Calculated properties

MS2 gives SrSiF (R-3m) an electron band mass of 0.31 m_e. HSE06 predicts that CoSi (P213) (fixed VSi cell) has a K_0 of 39 GPa. Experiment gives unstrained CoSi (P213) a bulk modulus of 207 GPa. PET-OMat-S (machine-learned potential) gives Sn2Rh (Fm-3m) a K_0 of 100 GPa. TM predicts that SnTiHfS6 (R-3) (R-3 site ordering, fraction of unlike pairs = 0%) (remark: doubtful: it includes the strain energy of another functional's geometry) has a relative energy E_rel (reference: R3 ordering) of 4.219 meV atom⁻¹. r2SCAN50 predicts that C24H20Si (P-421c) (under biaxial strain of +1% in the (110) plane) has a calculated VBM–CBM gap of 7.55 eV. SevenNet-0 (machine-learned potential) predicts that Mg2AuAlTe4 (I-42m) has a formation energy of -0.61 eV/atom. PBEsol gives Cd2Be4Se3Te3 (P3m1) a C13 of 34.55 GPa, a C33 of 128.6 GPa, a C44 of 23.60 GPa, a Poisson's ratio ν_H in the Hill approximation of 0.291, a polycrystalline longitudinal sound velocity of 4.218 km/s and an isotropic aggregate V_S of 2.288 km/s. PBEsol gives Mo4NbAl3 (P4/mmm) (under biaxial strain of -1.5% in the (100) plane) a cell volume per atom of 15.1 Å³/atom.